DFT results

When WNb2C2 (space group R3m) is calculated with PET-OMat-S (machine-learned potential), the mean atomic volume is 12.7 Å³/atom. When InPt2Sc (space group P4/mmm) is calculated with PET-MAD-S 1.6 (machine-learned potential), the mean atomic volume is 17.7 Å³/atom. We ran HSE06 on ordered In2S2.5Te0.5 (space group C2/m) and found that its mean atomic volume is 24.6 Å³/atom. When AgEuTeF (space group P4/nmm) is calculated with BEEF-vdW, the mean atomic volume is 23.5 Å³/atom. We ran r²SCAN+rVV10 on CaTiF5 (space group C2/c) and found that its mean atomic volume is 14.7 Å³/atom. In experiments on it, the volume is 14.94 Å³/atom (293 K, diffraction). We ran PBEsol on VMoN (space group P3m1) and found that its mean atomic volume is 11.2 Å³/atom. When Pd2AuAgSr2Si4 (space group C222) is calculated with r2SCAN, the mean atomic volume is 19.2 Å³/atom. When AgRb3Cs2O2Te (space group Pmm2) is calculated with PBEsol, the mean atomic volume is 35.0 Å³/atom.